First-principles data

compound, symmetry, case, functional, remark, result, lab value
orthorhombic magnesium lead tin selenide MgPb₂Sn₂Se₅, Imm2, -, HSE06, -, a-axis length 4.195 angstrom; lattice parameter b 6.037 angstrom; length of lattice vector c 21.27 angstrom; ρ 6.603 g/cm^3; nearest-neighbor distance averaged over all atoms 2.905 angstrom; smallest interatomic separation 2.783 angstrom, -
triclinic titanium telluride Ti₃Te₅, P-1, "point defect S_Te (site 4 of 5), on 1 of 20 sublattice sites", r²SCAN, -, a-axis length 6.674 angstrom; lattice parameter b 7.517 angstrom; length of lattice vector c 9.297 angstrom; average nearest-neighbor distance at the 4-coordinate dopant site 2.490 angstrom; lattice volume change on a per-atom basis -1.696 %, -
tetragonal intermetallic ScHfIr₂, P4/mmm, -, r²SCAN, -, a-axis length 3.120 angstrom; length of lattice vector c 7.009 angstrom; ρ 14.79 g/cm^3; nearest-neighbor distance averaged over all atoms 2.807 angstrom; smallest interatomic separation 2.797 angstrom, -
Co7NiSiGe3, Pm, "Ga substituting for Co (site 5 of 7), 1 in 14", r²SCAN, -, a-axis length 5.009 angstrom; lattice parameter b 3.850 angstrom; length of lattice vector c 7.158 angstrom; average nearest-neighbor distance at the 13-coordinate dopant site 2.618 angstrom; lattice volume change on a per-atom basis 3.022 %, -
B2 MnPd, Pm-3m, "point defect Fe_Mn, on 1 of 16 sublattice sites", r²SCAN, -, a-axis length 3.103 angstrom; average nearest-neighbor distance at the 8-coordinate dopant site 2.658 angstrom; lattice volume change on a per-atom basis -0.451 %, -
TiPtAl, P63/mmc, -, r²SCAN, -, a-axis length 4.408 angstrom; length of lattice vector c 5.436 angstrom, "a = 4.393, c = 5.484 Å (single crystal, single-crystal X-ray diffraction)"
VMo4GeSi2, C2/c, "Zn substituting for Ge, 1 in 4", r²SCAN, -, a-axis length 10.83 angstrom; lattice parameter b 9.697 angstrom; length of lattice vector c 4.826 angstrom; average nearest-neighbor distance at the 10-coordinate dopant site 2.613 angstrom; lattice volume change on a per-atom basis -0.209 %, -
Co2AgAl4, R3m, "Fe substituting for Co (3-fold site), 1 in 8", GGA-PBEsol, -, a-axis length 2.781 angstrom; length of lattice vector c 43.80 angstrom; average nearest-neighbor distance at the 3-coordinate dopant site 2.489 angstrom; lattice volume change on a per-atom basis 0.326 %, -
monoclinic CuBSSe, Cc, -, r²SCAN, -, a-axis length 7.272 angstrom; lattice parameter b 7.271 angstrom; length of lattice vector c 5.847 angstrom, -
orthorhombic ordered Sr₀.₇₅Ca₀.₂₅S, Cmmm, "point defect As_S (next to 1 Ca and 5 Sr), on 1 of 16 sublattice sites", HSE06, -, a-axis length 8.502 angstrom; lattice parameter b 11.96 angstrom; length of lattice vector c 4.204 angstrom; average nearest-neighbor distance at the 6-coordinate dopant site 3.063 angstrom; lattice volume change on a per-atom basis 1.175 %, -
triclinic ordered GaP₀.₇₅Sb₀.₂₅, P1, "point defect Sn_Sb, on 1 of 4 sublattice sites", r²SCAN, -, a-axis length 3.910 angstrom; lattice parameter b 6.904 angstrom; length of lattice vector c 6.944 angstrom; average nearest-neighbor distance at the 4-coordinate dopant site 2.567 angstrom; lattice volume change on a per-atom basis -0.166 %, -
Cu2ZnGaTe4, I-42m, -, r²SCAN, -, a-axis length 5.964 angstrom; length of lattice vector c 12.13 angstrom, -
magnesium metasilicate post-perovskite, Cmcm, "point defect Rh_Mg, on 1 of 12 sublattice sites", HSE06, -, a-axis length 2.676 angstrom; lattice parameter b 9.164 angstrom; length of lattice vector c 6.694 angstrom; average nearest-neighbor distance at the 8-coordinate dopant site 2.284 angstrom; lattice volume change on a per-atom basis 1.490 %, -
orthorhombic ordered Hf₀.₂₅Zr₀.₇₅O₂, C222, "point defect Y_Zr (site 1 of 2), on 1 of 12 sublattice sites", r²SCAN, -, a-axis length 5.693 angstrom; lattice parameter b 10.69 angstrom; length of lattice vector c 5.693 angstrom; average nearest-neighbor distance at the 6-coordinate dopant site 2.219 angstrom; lattice volume change on a per-atom basis 1.175 %, -
trigonal titanium lead oxide Ti₆Pb₂O, P-3m1, -, r²SCAN, -, a-axis length 5.982 angstrom; length of lattice vector c 4.818 angstrom; ρ 7.981 g/cm^3; nearest-neighbor distance averaged over all atoms 2.301 angstrom; mean nearest-neighbour (NN) separation for titanium 2.107 angstrom, -
tetragonal hafnium tantalum carbide HfTa₃C₄, I4/mmm, -, r²SCAN, -, a-axis length 4.499 angstrom; length of lattice vector c 9.004 angstrom, -
CuAl2-type iron digermanide, -, -, r²SCAN, -, a-axis length 5.928 angstrom; length of lattice vector c 4.909 angstrom; ρ 7.745 g/cm^3; nearest-neighbor distance averaged over all atoms 2.523 angstrom; smallest interatomic separation 2.454 angstrom, "a = 5.899, c = 4.941 Å (diffraction), density = 7.7 g/cm³ (tetragonal)"
In2Ti2O7, C2/m, "H substituting for O (2-fold site), 1 in 21", r²SCAN, -, a-axis length 6.442 angstrom; lattice parameter b 9.127 angstrom; length of lattice vector c 5.242 angstrom; average nearest-neighbor distance at the 2-coordinate dopant site 1.820 angstrom; lattice volume change on a per-atom basis 0.213 %, -
Sc2VIr5B2, P4/mbm, "Al substituting for B, 1 in 8", r²SCAN, -, a-axis length 9.236 angstrom; length of lattice vector c 3.204 angstrom; average nearest-neighbor distance at the 6-coordinate dopant site 2.418 angstrom; lattice volume change on a per-atom basis 1.583 %, -
Al8As3Sb5, Pm, -, HSE06, -, a-axis length 5.974 angstrom; lattice parameter b 8.465 angstrom; length of lattice vector c 8.473 angstrom, -
cubic intermetallic InGa₄Bi, F-43m, "point defect Tl_Ga, x_Tl = 6.25%", GGA-PBEsol, -, a-axis length 8.124 angstrom; average nearest-neighbor distance at the 6-coordinate dopant site 3.093 angstrom; lattice volume change on a per-atom basis 3.728 %, -
ordered SnS₁.₅Se₀.₅, -, "point defect Sb_Se in a sheet, on 1 of 6 sublattice sites", r²SCAN, -, a-axis length 7.440 angstrom; lattice parameter b 12.87 angstrom; thickness excluding van der Waals radii 3.616 angstrom; average nearest-neighbor distance at the 3-coordinate dopant site 2.957 angstrom; areal strain based on area per atom 0.354 %, -
tetragonal intermetallic TaPd, P4/nmm, -, r²SCAN, -, a-axis length 3.291 angstrom; length of lattice vector c 6.076 angstrom; ρ 14.50 g/cm^3; nearest-neighbor distance averaged over all atoms 2.698 angstrom; average bond length from Ta to its 14 closest atoms 2.978 angstrom, -
tetragonal RbCuCl₃ (rubidium copper trichloride), I4/mmm, -, r²SCAN, -, a-axis length 6.865 angstrom; length of lattice vector c 10.28 angstrom, -
orthorhombic intermetallic Ti₂Ga, Cmcm, -, r²SCAN, -, a-axis length 3.032 angstrom; lattice parameter b 13.96 angstrom; length of lattice vector c 4.562 angstrom; ρ 5.690 g/cm^3; nearest-neighbor distance averaged over all atoms 2.726 angstrom; smallest interatomic separation 2.705 angstrom, -
cubic copper tin antimonide CuSnSb, F-43m, -, r²SCAN, -, a-axis length 6.511 angstrom; ρ 7.316 g/cm^3; nearest-neighbor distance averaged over all atoms 2.819 angstrom; smallest interatomic separation 2.819 angstrom, -
La5In2As, I4/mcm, "Ge substituting for As, 1 in 4", r²SCAN, -, a-axis length 8.797 angstrom; length of lattice vector c 12.77 angstrom; average nearest-neighbor distance at the 10-coordinate dopant site 3.392 angstrom; lattice volume change on a per-atom basis 0.278 %, -
monoclinic copper cadmium gallium sulfide CuCd₂GaS₄, Cm, -, r²SCAN, -, a-axis length 14.67 angstrom; lattice parameter b 3.923 angstrom; length of lattice vector c 6.801 angstrom; ρ 4.617 g/cm^3; nearest-neighbor distance averaged over all atoms 2.348 angstrom; angle β between the conventional lattice vectors a and c 116.6 degrees, -
trigonal intermetallic Co₂NiCu, P3m1, -, GGA-PBEsol, -, a-axis length 2.465 angstrom; length of lattice vector c 8.071 angstrom; ρ 9.390 g/cm^3; nearest-neighbor distance averaged over all atoms 2.424 angstrom; smallest interatomic separation 2.394 angstrom, -
tetragonal platinum silver selenide Pt₂AgSe₄, I4₁/amd, "point defect S_Se, on 1 of 16 sublattice sites", GGA-PBEsol, -, a-axis length 7.538 angstrom; length of lattice vector c 10.63 angstrom; average nearest-neighbor distance at the 4-coordinate dopant site 2.426 angstrom; lattice volume change on a per-atom basis -0.895 %, -
tetragonal intermetallic Ta₂Co₃Al₃, P-4m2, "point defect Fe_Co (next to 6 Al, 2 Co and 4 Ta), on 1 of 12 sublattice sites", GGA-PBEsol, doubtful, a-axis length 3.736 angstrom; length of lattice vector c 7.739 angstrom; average nearest-neighbor distance at the 12-coordinate dopant site 2.688 angstrom; lattice volume change on a per-atom basis 0.375 %, -
Pt7ZnSi2, I4/mmm, -, r²SCAN, -, a-axis length 3.960 angstrom; length of lattice vector c 19.40 angstrom, -